compound	space group	case	method	result	observed
trigonal NaInSe2	P-3m1	ε_biax = -1% in the (0001) plane	DFT (r2SCAN)	a-axis length 3.940 Å; length of lattice vector c 7.092 Å; density 5.150 g/cm^3; mean nearest-neighbour distance 2.826 Å; minimum first-shell coordination distance d_min of In 2.763 Å; longest In–neighbour distance in the first coordination sphere 2.763 Å	-
tetragonal TaAs	I4_1md	-	DFT-PBEsol	a-axis length 3.432 Å; length of lattice vector c 11.60 Å; density 12.44 g/cm^3; mean nearest-neighbour distance 2.597 Å; minimum first-shell coordination distance d_min of Ta 2.597 Å; longest Ta–neighbour distance in the first coordination sphere 2.607 Å	a = 3.435, c = 11.641 Å (body-centered tetragonal)
rhombohedral Bi3AsSe6	R3m	-	r2SCAN+D3(BJ)	a-axis length 4.048 Å; length of lattice vector c 57.87 Å; density 7.132 g/cm^3; mean nearest-neighbour distance 2.831 Å; minimum first-shell coordination distance d_min of As 2.685 Å; longest As–neighbour distance in the first coordination sphere 2.866 Å	-
Mg2Zn3S3Te2	R3m	-	hybrid DFT (HSE06)	a-axis length 4.126 Å; length of lattice vector c 50.14 Å; density 4.016 g/cm^3; mean nearest-neighbour distance 2.446 Å; minimum first-shell coordination distance d_min of Mg 2.470 Å; longest Mg–neighbour distance in the first coordination sphere 2.478 Å	-
rhombohedral Sn4SSeTe2	R-3m	at 3 GPa	DFT (r2SCAN)	a-axis length 4.276 Å; length of lattice vector c 41.48 Å; density 6.379 g/cm^3; mean nearest-neighbour distance 2.972 Å; minimum first-shell coordination distance d_min of S 2.889 Å; longest S–neighbour distance in the first coordination sphere 2.889 Å	-
trigonal NbWSSe3	P3m1	ε_biax = +1.6% in the (0001) plane	r2SCAN+D3(BJ)	a-axis length 3.401 Å; length of lattice vector c 12.69 Å; density 7.132 g/cm^3; mean nearest-neighbour distance 2.532 Å; minimum first-shell coordination distance d_min of Nb 2.471 Å; longest Nb–neighbour distance in the first coordination sphere 2.601 Å	-
orthorhombic ZnCdAt4	P222_1	-	DFT (r2SCAN)	a-axis length 6.607 Å; unit cell dimension b 12.26 Å; length of lattice vector c 6.566 Å; density 6.356 g/cm^3; mean nearest-neighbour distance 2.785 Å	-
CuAl2-type RhZr2	-	-	DFT (r2SCAN)	a-axis length 6.487 Å; length of lattice vector c 5.678 Å; density 7.933 g/cm^3; mean nearest-neighbour distance 2.799 Å; mean Rh–neighbor distance (10 nearest neighbors) 2.807 Å	a = 6.496, c = 5.605 Å
2H-WS2	P63/mmc	-	HSE06+D3	a-axis length 3.144 Å; length of lattice vector c 12.58 Å; density 7.648 g/cm^3; mean nearest-neighbour distance 2.391 Å; minimum first-shell coordination distance d_min of S 2.391 Å; longest S–neighbour distance in the first coordination sphere 2.391 Å	a = 3.18 Å (tungstenite), density = 7.7325 g/cm³ (tungstenite, X-ray)
orthorhombic Mg3ZnSe4	Amm2	ε_biax = -1% in the (010) plane	DFT (r2SCAN)	a-axis length 4.159 Å; unit cell dimension b 10.25 Å; length of lattice vector c 9.859 Å; density 3.590 g/cm^3; mean nearest-neighbour distance 2.502 Å; minimum first-shell coordination distance d_min of Se 2.460 Å	-
monoclinic Ba2CaNbO6	C2/m	uniaxial [100] strain of -4.5%	DFT (r2SCAN)	a-axis length 9.934 Å; unit cell dimension b 6.040 Å; length of lattice vector c 5.999 Å; density 5.551 g/cm^3; mean nearest-neighbour distance 2.158 Å; minimum first-shell coordination distance d_min of Nb 1.971 Å	-
tetragonal Cs2SeCl4Br2	I4/mmm	-	DFT (r2SCAN)	a-axis length 7.569 Å; length of lattice vector c 10.30 Å; density 3.638 g/cm^3; mean nearest-neighbour distance 2.751 Å; minimum first-shell coordination distance d_min of Cl 2.428 Å; longest Cl–neighbour distance in the first coordination sphere 2.428 Å	-
orthorhombic Mo3Ag	Immm	-	DFT (r2SCAN)	a-axis length 3.316 Å; unit cell dimension b 4.430 Å; length of lattice vector c 8.715 Å; density 10.27 g/cm^3; mean nearest-neighbour distance 2.656 Å	-
beta-GaN	-	uniaxial [111] strain of +3%	DFT (r2SCAN)	a-axis length 4.538 Å; density 5.957 g/cm^3; mean nearest-neighbour distance 1.958 Å; minimum first-shell coordination distance d_min of Ga 1.958 Å; longest Ga–neighbour distance in the first coordination sphere 1.986 Å; average strain perpendicular to the loading direction -0.477 %	unstrained GaN (3C, F-43m): a = 4.52 Å (298 K); unstrained GaN (zincblende, F-43m): density = 6.095 g/cm³
CaZnGe	P63/mmc	-	DFT-PBEsol	a-axis length 4.247 Å; length of lattice vector c 8.051 Å; density 4.702 g/cm^3; mean nearest-neighbour distance 2.692 Å	-
rhombohedral KInC2O6	R-3	ε_biax = -0.8% in the (0001) plane	DFT (r2SCAN)	a-axis length 4.923 Å; length of lattice vector c 18.77 Å; density 3.463 g/cm^3; mean nearest-neighbour distance 1.514 Å; minimum first-shell coordination distance d_min of K 2.707 Å; longest K–neighbour distance in the first coordination sphere 2.707 Å	-
tetragonal ScHf2NbO8	I-4	-	hybrid DFT (HSE06)	a-axis length 5.032 Å; length of lattice vector c 10.37 Å; density 7.876 g/cm^3; mean nearest-neighbour distance 1.992 Å	-
In4NAs3	Amm2	-	DFT (r2SCAN)	a-axis length 4.108 Å; unit cell dimension b 8.282 Å; length of lattice vector c 11.68 Å; density 5.837 g/cm^3; mean nearest-neighbour distance 2.413 Å; minimum first-shell coordination distance d_min of As 2.556 Å	-
orthorhombic Ga4NAs3	Pmm2	-	DFT (r2SCAN)	a-axis length 3.810 Å; unit cell dimension b 7.683 Å; length of lattice vector c 5.304 Å; density 5.536 g/cm^3; mean nearest-neighbour distance 2.211 Å	-
C15 TaV2	Fd-3m	ε_biax = -1.6% in the (111) plane	DFT (r2SCAN)	a-axis length 7.078 Å; density 10.61 g/cm^3; mean nearest-neighbour distance 2.624 Å; minimum first-shell coordination distance d_min of Ta 2.900 Å; longest Ta–neighbour distance in the first coordination sphere 3.140 Å; out-of-plane strain normal to (111) 2.206 %	unstrained TaV2 (Fd-3m): a = 7.16 Å (diffraction)
trigonal W3MoS2Se6	P3m1	ε_biax = +0.75% in the (0001) plane	r2SCAN+D3(BJ)	a-axis length 3.287 Å; length of lattice vector c 25.73 Å; density 8.174 g/cm^3; mean nearest-neighbour distance 2.502 Å; minimum first-shell coordination distance d_min of Se 2.522 Å; longest Se–neighbour distance in the first coordination sphere 2.526 Å	-
rhombohedral La2AsTe	R-3m	-	DFT (r2SCAN)	a-axis length 4.446 Å; length of lattice vector c 22.39 Å; density 6.241 g/cm^3; mean nearest-neighbour distance 3.118 Å	-
triclinic ZrAuCl6	P-1	-	r2SCAN+D3(BJ)	a-axis length 5.994 Å; unit cell dimension b 6.447 Å; length of lattice vector c 6.615 Å; density 4.137 g/cm^3; mean nearest-neighbour distance 2.422 Å	-
Heusler alloy TiRu2Ge	-	-	DFT (r2SCAN)	a-axis length 6.039 Å; density 9.730 g/cm^3; mean nearest-neighbour distance 2.615 Å; minimum first-shell coordination distance d_min of Ti 2.615 Å; longest Ti–neighbour distance in the first coordination sphere 2.615 Å	a = 6.034 Å (polycrystal, 300 K, powder X-ray diffraction)
rhombohedral Hf2WAl3	R-3m	uniaxial [0001] strain of +3%	DFT (r2SCAN)	a-axis length 5.220 Å; length of lattice vector c 13.49 Å; density 9.726 g/cm^3; mean nearest-neighbour distance 2.775 Å; minimum first-shell coordination distance d_min of W 2.707 Å; longest W–neighbour distance in the first coordination sphere 2.707 Å	-
Rb2SrCd2S4	C2/m	+2% biaxial strain in the (001) plane	DFT (r2SCAN)	a-axis length 16.57 Å; unit cell dimension b 4.352 Å; length of lattice vector c 7.943 Å; density 3.783 g/cm^3; mean nearest-neighbour distance 2.793 Å; minimum first-shell coordination distance d_min of Rb 3.509 Å	-
rhombohedral KNaBa2Br6	R3	ε_biax = +1.5% in the (0001) plane	DFT (r2SCAN)	a-axis length 8.176 Å; length of lattice vector c 20.66 Å; density 3.400 g/cm^3; mean nearest-neighbour distance 3.098 Å; minimum first-shell coordination distance d_min of Ba 3.205 Å; longest Ba–neighbour distance in the first coordination sphere 3.278 Å	-
Al2CO	R-3m	-	hybrid DFT (HSE06)	a-axis length 3.058 Å; length of lattice vector c 29.22 Å; density 3.452 g/cm^3; mean nearest-neighbour distance 1.947 Å; minimum first-shell coordination distance d_min of C 1.930 Å; longest C–neighbour distance in the first coordination sphere 2.186 Å	Al2CO (wurtzite, P63mc): density = 3.09 g/cm³ (X-ray density)
cubic Sr	Fm-3m	-	DFT (r2SCAN)	a-axis length 6.097 Å; density 2.568 g/cm^3; mean nearest-neighbour distance 4.311 Å; shortest Sr nearest-neighbor distance 4.311 Å	a = 6.08 Å (fcc, 298 K), density = 2.6 g/cm³ (α, 300 K)
cubic BeCd3S4	P-43m	-	DFT (r2SCAN)	a-axis length 5.615 Å; density 4.450 g/cm^3; mean nearest-neighbour distance 2.298 Å; minimum first-shell coordination distance d_min of Cd 2.537 Å; longest Cd–neighbour distance in the first coordination sphere 2.537 Å	-
monoclinic Cu2CdSiSSe3	Cm	uniaxial [100] strain of -0.8%	hybrid DFT (HSE06)	a-axis length 7.947 Å; unit cell dimension b 8.052 Å; length of lattice vector c 6.712 Å; density 5.110 g/cm^3; mean nearest-neighbour distance 2.296 Å; minimum first-shell coordination distance d_min of Cd 2.578 Å	-
orthorhombic Nb2VCu2	Fmmm	-	DFT (r2SCAN)	a-axis length 4.502 Å; unit cell dimension b 4.500 Å; length of lattice vector c 14.40 Å; density 8.287 g/cm^3; mean nearest-neighbour distance 2.637 Å; mean Cu–neighbor distance (14 nearest neighbors) 2.822 Å	-